## (1 0 0) double perovskite Ba$_{2}$ScNbO$_{6}$ surface, outermost layer ScNbO$_{4}$, subsurface Ba$_{2}$O$_{2}$, from the bulk band edges
HSE results
VBM depth below vacuum: 6.8 eV

## RhTaO4 [I41md], (110) surface, ending in 2 O over RhTa, from the bulk band edges
HSE results
VBM depth below vacuum: 7.8 eV

## (1 0 0) SnI$_{2}$ surface [C2/m, monoclinic], outermost layer I, subsurface Sn, from the bulk band edges
HSE results
VBM depth below vacuum: 6.2 eV
experiment: SnI2 (C2/m): ionisation energy 5.64 eV (film, UPS)

## (0 0 1) LiBa$_{2}$Cu$_{3}$O$_{6}$ surface [Fmmm, orthorhombic], outermost layer 2 Ba, subsurface 2 O, from the bulk band edges
r²SCAN results
remark: The ionisation energy lies outside the usual range, so it may be wrong
VBM depth below vacuum: 1.7 eV

## CaCuF4 [I4/mcm], (101) surface, ending in F over Cu, from the bulk band edges
HSE results
VBM depth below vacuum: 9.3 eV

## (1 0 0) Cu(IO$_{3}$)$_{2}$ surface [P2$_{1}$, monoclinic], outermost layer O, subsurface O and O, from the bulk band edges
HSE results
VBM depth below vacuum: 8.2 eV

## (1 1 0) Ba$_{4}$MnSn$_{3}$O$_{12}$ surface [Im-3m, cubic], outermost layer a half-occupied layer of O, subsurface Ba$_{2}$Sn$_{2}$O$_{2}$, from the bulk band edges
r²SCAN+U results
VBM depth below vacuum: 6.7 eV

## (1 0 0) FeB$_{2}$ surface [Pnma, orthorhombic], outermost layer 2 B, subsurface Fe, from the bulk band edges
HSE results
VBM depth below vacuum: 5.8 eV